Calculated properties

Crystal, Symmetry, Case, Theory, Remark, Result, measured
HfZrGe2O8, I-4, -1.5% biaxial strain in the (001) plane, PBE, doubtful, mh* (harmonic average over directions) 1.484 m_0; strain energy per atom 7.415 meV per atom, -
Mo4S7Se, No. 6, +2.25% axial strain along [010] at fixed cross-section, PBE+D3(BJ), -, strain energy per atom 5.565 meV per atom; axial stress under uniaxial loading (tensile positive) 4.638 GPa, -
Zr2SSe3, No. 156, -, rev-vdW-DF2, without LO-TO splitting, maximum zone-center phonon frequency (no LO-TO splitting) 309 cm-1, -
MgSnSe2, No. 31, -, HSE06@PBE, doubtful: the cell's symmetry or starting geometry may have kept it from a lower structure, calculated minimum direct band gap 1.426 eV, -
MoTe2, -, "sheet, -2% uniaxial strain in its plane, at right angles to a shortest lattice vector", PBEsol, doubtful, average DOS within approximately ±0.2 eV of the Fermi level 0.164 states/eV per atom, -
GeSi3, No. 10, +0.8% equibiaxial strain in (001), HSE06@PBE, doubtful: a single step from semilocal orbitals may not be sound here, calculated bandgap 0.77 eV, -
Cs2CuBiF6, No. 123, -, PBEsol, -, ΔEf -2.19 eV per atom, -
YSc4InN6, P4mm, -, MACE-MPA-0 (machine-learned potential), without LO-TO splitting, maximum zone-center phonon frequency (no LO-TO splitting) 601 cm-1, -
CdZnTe2, P3m1, -, PBE, -, lowest zone-centre optic mode frequency (negative when imaginary) 31.34 cm-1, -
alpha-GaN, -, -, GFN1-xTB (tight binding), -, mean atomic volume 13.0 Å³ per atom, volume = 11.52 Å³/atom (diffraction)
In2Ga4Se3S3, -, "isolated sheet, uniaxial strain of +6% parallel to the shortest primitive vector", PBEsol, -, calculated bandgap 1.45 eV, -
GaTe, P63/mmc, -, LDA, doubtful, average DOS within approximately ±0.2 eV of the Fermi level 0.352 states/eV per atom; Fermi velocity averaged over the Fermi surface 7.361 10⁵ m/s, -
Cu7Ni, Fm-3m, "-2.4% biaxial strain in the (001) plane, other dimensions held", EAM (force field), -, strain energy per atom 13.20 meV per atom; mean in-plane normal stress in the tension-positive convention -7.882 GPa, -
PbWS3Se, P3m1, -, r²SCAN+rVV10, -, average DOS within approximately ±0.2 eV of the Fermi level 0.331 states/eV per atom, -
CdI2, -, sheet, r2SCAN, doubtful, mh* (harmonic average over directions) 0.719 m_0, -
SnGeSi2O8, No. 156, -, LDA, -, calculated minimum direct band gap 2.490 eV, -
ZnGa2Se4, No. 5, -, PBEsol, -, cell length a 7.792 Å; lattice parameter b 10.89 Å; cell length c 5.510 Å; density ρ 5.229 g/cm^3; nearest-neighbor distance averaged over all atoms 2.435 Å, ZnGa2Se4 (I-4): density = 5.1 g/cm³
BAlN2, No. 115, -, LDA, -, compression modulus 280 GPa, -
Cd3CuO4, No. 12, -, r2SCAN, -, calculated bandgap 0.00 eV, -
Al4P2AsSb, Pm, -, r2SCAN, -, ΔEf -0.53 eV per atom, -
Cu2InGaO4, No. 164, -, MACE-MPA-0+D3(BJ) (machine-learned potential), -, compression modulus 132 GPa, -
Sn2Ge2SeTe3, No. 6, -, LDA, doubtful: the gap is so narrow that the bands may be inverted, average electron effective mass 0.18 m_0, -
ScPb2NbO6, No. 25, "ε_[010] = -0.8%, uniaxial", MACE-MPA-0 (machine-learned potential), -, mean atomic volume 14.5 Å³ per atom, -
Zn2SiO4, No. 55, -, r2SCAN, -, mean atomic volume 9.1 Å³ per atom, Zn2SiO4 (R-3): volume = 12.46 Å³/atom (diffraction)